{"compound": "cubic Sr2AlUO6", "space_group": "Fm-3m, cubic", "method": "r²SCAN+U", "theoretical energy band gap [eV]": 2.98}
{"compound": "trigonal Rb2HfBr6", "space_group": "P-3m1, trigonal", "method": "HSE06", "theoretical energy band gap [eV]": 4.26}
{"compound": "beta-tin(II) sulfide", "method": "HSE06", "theoretical energy band gap [eV]": 0.64, "measured": "SnS (alpha-SnS, orthorhombic Pnma): band gap 1.05 eV"}
{"compound": "Ca8Mg8Ti3Si5O32", "space_group": "Pm", "method": "r²SCANh", "theoretical energy band gap [eV]": 6.14}
{"compound": "orthorhombic Sc2GaN3", "space_group": "Cmc2_1, orthorhombic", "method": "r2SCAN", "theoretical energy band gap [eV]": 1.42}
{"compound": "orthorhombic EuAuIn2", "space_group": "Cmcm, orthorhombic", "method": "r2SCAN", "theoretical energy band gap [eV]": 0.00}
{"compound": "Cs2SnAs2S6", "space_group": "P-3m1", "method": "HSE06", "theoretical energy band gap [eV]": 1.21}
{"compound": "rhombohedral AlSiSe", "space_group": "R-3m, rhombohedral", "method": "HSE06", "theoretical energy band gap [eV]": 1.76}
{"compound": "YAsTe", "space_group": "Pnma", "method": "HSE06", "theoretical energy band gap [eV]": 0.57}
{"compound": "Lu2ZrO3F4", "space_group": "Cm", "method": "r2SCAN", "theoretical energy band gap [eV]": 5.19}
{"compound": "triclinic SeOBr2 (seleninyl bromide)", "space_group": "P-1, triclinic", "method": "HSE06+D3", "theoretical energy band gap [eV]": 3.19}
{"compound": "tetragonal RbCd2Zn2Sb3", "space_group": "P4mm, tetragonal", "method": "HSE06", "theoretical energy band gap [eV]": 0.00}
{"compound": "orthorhombic AlCmO3", "space_group": "Pnma, orthorhombic", "method": "r2SCAN", "theoretical energy band gap [eV]": 3.93}
{"compound": "rhombohedral NaLi2Zn3P3", "space_group": "R3m, rhombohedral", "method": "HSE06", "theoretical energy band gap [eV]": 1.94}
{"compound": "CaO2H2-II", "method": "PBE", "theoretical energy band gap [eV]": 4.36}
{"compound": "cubic ordered Mg0.75Cd0.25Te", "space_group": "P-43m, cubic", "method": "HSE06", "theoretical energy band gap [eV]": 2.76, "measured": "Mg0.75Cd0.25Te (alloy, F-43m): band gap 2.8 eV (film)"}
{"compound": "hexagonal Cs6NaSbTe", "space_group": "P-6, hexagonal", "method": "r2SCAN", "theoretical energy band gap [eV]": 0.52}
{"compound": "ScOI", "space_group": "C2/m", "method": "HSE06", "theoretical energy band gap [eV]": 3.09}
{"compound": "Lu3NS3", "space_group": "R3c", "method": "HSE06", "theoretical energy band gap [eV]": 3.33}
{"compound": "cubic TaIr7", "space_group": "Fm-3m, cubic", "method": "r2SCAN", "theoretical energy band gap [eV]": 0.00}
{"compound": "monoclinic Er2Rh3SiH2", "space_group": "Cm, monoclinic", "method": "r2SCAN", "remark": "4f levels left out", "theoretical energy band gap [eV]": 0.00}
{"compound": "scheelite hafnium germanate", "method": "HSE06", "theoretical energy band gap [eV]": 6.24}
{"compound": "orthorhombic LuCu3S3", "space_group": "Cmc2_1, orthorhombic", "method": "r2SCAN", "theoretical energy band gap [eV]": 1.07, "measured": "LuCu3S3 (trigonal, P-3): band gap 1.5 eV (thermal gap from conductivity)"}
{"compound": "HoScO2Br2", "space_group": "Pmmn", "method": "HSE06", "remark": "4f levels left out", "theoretical energy band gap [eV]": 4.42}